Computed values

| Crystal | Symmetry | Case | measured | Functional | Remark | Average volume per atom [Å3/atom] |
|---|---|---|---|---|---|---|
| 4H-Cu | P6_3/mmc | +1.5% uniaxial strain along [11-20] | unstrained Cu (Fm-3m): volume 11.49 Å³/atom (180 K, diffraction) | EAM (force field) | - | 12.1 |
| CsPbBr3 | Amm2 | -1.2% uniaxial strain along [010] | unstrained CsPbBr3 (Pnma): volume 39.66 Å³/atom (293 K, diffraction) | DFT (LDA) | - | 36.7 |
| defect chalcopyrite HgGa2Se4 | - | -1.5% uniaxial strain along [001] | - | CHGNet 0.3.0+D3(BJ) (machine-learned potential) | - | 25.4 |
| SnSi2Ge3 | P3m1 | - | - | SevenNet-l3i5 (machine-learned potential) | - | 24.2 |
| ordered Mg0.5Zn0.5 | P6_3/mmc | +1% biaxial strain in the (0001) plane | - | CHGNet 0.3.0 (machine-learned potential) | - | 18.4 |
| Nb4P2O | P-6m2 | at 4 GPa | - | DFT-PBEsol | - | 15.1 |
| 2H-CuInO2 | - | - | CuInO2 (R-3m): volume 13.60 Å³/atom (diffraction) | PBE+D3 | - | 14.2 |
| LaAgSn2O6 | P4/mmm | at 8 GPa | - | DFT-PBE | doubtful | 13.0 |
| Cu3Al2 | C2/m | - | - | RPBE | - | 13.3 |
| Ga4AsSb3 | P-43m | - | - | revPBE+D3(BJ) | - | 27.0 |
| ordered Ga0.75Al0.25As | Cm | +4.5% uniaxial strain along [001] | - | PET-OMat-S (machine-learned potential) | - | 24.3 |
| V2S5 | I4/mmm | - | - | DFT-PBE | - | 29.3 |
| Sn2Si | Imma | -0.5% uniaxial strain along [010] | - | DFT (r2SCAN) | - | 29.5 |
| KYS2 | R-3m | +1.5% uniaxial strain along [11-20] | unstrained KYS2 (R-3m): volume 25.54 Å³/atom (293 K, diffraction) | DFT (r2SCAN) | - | 26.1 |
| ordered Cd0.5Hg0.5Se0.5Te0.5 | P3m1 | - | - | WC | - | 31.4 |
| GeBi3SbTe7 | P3m1 | - | - | DFT (LDA) | - | 31.4 |